DFT results

| formula | symmetry | system | experiment | theory | remark | result |
|---|---|---|---|---|---|---|
| SnO2 (tin oxide) | I4/mmm, no. 139 | - | SnO2 (P42/mnm): volume = 11.92 Å³/atom (diffraction) | PET-OMat-S (machine-learned potential) | - | volume per atom 30.0 Å^3/atom |
| Cu2Na2O6Te | C2/m, no. 12 | uniaxially strained by +1% along [001] | - | DFT-PBEsol | - | calculated Eg^dir 0.924 eV |
| ScGaAl2P4 (scandium gallium aluminum phosphide) | P4/mmm, no. 123 | - | - | GFN1-xTB (tight binding) | - | volume per atom 17.1 Å^3/atom |
| HfWO4 | I-4m2 | - | - | DFT (LDA) | without LO-TO splitting | highest phonon wavenumber at q = 0 (without LO–TO splitting) 637 cm-1 |
| intermetallic ZrMnAuIn | P4mm, no. 99 | (110) plane strained biaxially by +3% | - | DFT-PBE | - | density of states N(E) averaged over approximately EF ± 0.2 eV 0.803 states/eV per atom; mean Fermi velocity ⟨vF⟩ 3.327 10⁵ m/s; spin polarisation in the vicinity of the Fermi level -48.45 %; maximum site-projected spin moment 3.313 μB; average in-plane stress (tensile positive) 4.191 GPa |
| O2Si | P6222, no. 180 | - | O2Si (alpha, P3121): formation enthalpy = -910.94 kJ/mol (298 K) | DFT-PBE | - | formation energy from the elements -2.76 eV per atom |
| SnPb4Ge5 (tin lead germanide) | I-4, no. 82 | - | - | DFT-PBEsol | - | density of states N(E) averaged over approximately EF ± 0.2 eV 0.129 states/eV per atom |
| ScBi2FeO6 (scandium bismuth iron oxide) | R3, no. 146 | (0001) plane strained biaxially by +1.5% | - | DFT-PBEsol | not the ground state | min. optical phonon freq. at Γ (imag. as negative) 76.87 cm-1 |
| Y4Sc3GaN8 (yttrium scandium gallium nitride) | P2/m, no. 10 | - | - | DFT-PBEsol | - | volume per atom 12.6 Å^3/atom |
| KAlTe2 (potassium aluminum telluride) | I4/mcm, no. 140 | (001) plane strained biaxially by +2% | - | DFT-PBEsol | - | strain component in the direction normal to (001) -0.540 % |
| Sc7InN8 | C2/m | - | - | DFT-PBEsol | - | average electron effective mass 0.26 m0 |
| brookite TiO2 | Pbca | +5.4% shear strain between [010] and [001] | unstrained TiO2 (brookite, Pbca): band gap = 3.2 eV (direct) | DFT-HSE06 | - | calculated band-gap energy 3.91 eV |
| TiVO4 | I41md | +2.25% biaxial strain in the (001) plane, other dimensions held | - | DFT-PBEsol | - | density of states N(E) averaged over approximately EF ± 0.4 eV 0.345 states/eV per atom; spin polarisation in the vicinity of the Fermi level 80.71 %; maximum site-projected spin moment 0.947 μB; average in-plane stress (tensile positive) 9.800 GPa |
| C2SiZr | P3m1, no. 156 | - | - | DFT-PBEsol | - | min. optical phonon freq. at Γ (imag. as negative) 18.39 cm-1 |
| As2Se3V3 | P-62m, no. 189 | - | - | DFT-PBEsol | not the ground state | unit cell dimension a 7.011 Å; length of lattice vector c 3.200 Å; ρ 6.578 g/cm³; average distance from each atom to its closest neighbor 2.480 Å; shortest bond length from V to its first coordination sphere 2.414 Å; longest center-to-vertex distance in the V coordination polyhedron 2.680 Å |
| Al3AsP2 | P3m1, no. 156 | - | - | WC | - | volume per atom 21.3 Å^3/atom |
| NdS | Fm-3m | +1.2% uniaxial strain along [001] | - | DFT-HSE06 | - | maximum site-projected spin moment 3.044 μB |
| W3N8 (tungsten nitride) | Cmmm, no. 65 | - | - | DFT-PBE | - | unit cell dimension a 6.667 Å; unit-cell parameter b 10.41 Å; length of lattice vector c 3.903 Å; ρ 8.138 g/cm³; average distance from each atom to its closest neighbor 1.967 Å; shortest bond length from W to its first coordination sphere 1.951 Å |
| Al5As6Ga2InSb2 | Pm, no. 6 | uniaxially strained by -1% along [010] | - | HSEsol | - | calculated band-gap energy 1.34 eV |
| Sn3N4 (tin nitride) | I-43d, no. 220 | - | - | r²SCAN+D3(BJ)-ATM | - | formation energy from the elements 0.17 eV per atom |
| Sr2TiSnO6 (strontium titanium tin oxide) | P4/mmm, no. 123 | - | - | CHGNet 0.3.0+D3(BJ) (machine-learned potential) | - | volume per atom 12.9 Å^3/atom |
| BiSbSe3 | R3m | - | - | revTPSS | - | calculated band-gap energy 0.00 eV |
| GeIr3Si2Ti3 | P-62m, no. 189 | - | - | DFT-PBEsol | - | volume per atom 14.6 Å^3/atom |
| intermetallic Co2Ni2Al3 | R-3m, no. 166 | (0001) plane strained biaxially by -1.2% | - | PW91 | - | magnetic moment 0.39 Bohr magnetons per atom |
| Cd5HgZn2Se8 (cadmium mercury zinc selenide) | P3m1, no. 156 | uniaxially strained by -2% along [0001] | - | DFT-PBE | doubtful: the gap is so narrow that the bands may be inverted | average electron effective mass 0.04 m0 |
| CaCl2 | - | sheet, -3% uniaxial strain in its plane, at right angles to a shortest lattice vector | - | r²SCAN+D3(BJ) | - | ionization potential (IP) 8.62 eV |
| intermetallic CoIn3 | P42/mnm, no. 136 | (001) plane strained biaxially by +0.75% | - | DFT-PBEsol | - | calculated band-gap energy 0.00 eV |
| PdCoGe4 | R-3m | at 10 GPa | - | rVV10 | - | volume per atom 16.2 Å^3/atom |
| Zn4VN4 (zinc vanadium nitride) | P-43m, no. 215 | - | - | WC | - | magnetic moment 0.11 Bohr magnetons per atom |
| RuGeO4 | Cmmm | - | - | DFT-PBEsol | - | calculated band-gap energy 0.00 eV |
| Mn2Na3O6Sb | C2/m, no. 12 | - | - | PBE+U | - | formation energy from the elements -2.04 eV per atom |
| intermetallic MnFePd3Ni3 | P-4m2, no. 115 | uniaxially strained by +0.5% along [110] | - | DFT-PBE | - | mean ε_trans -0.145 % |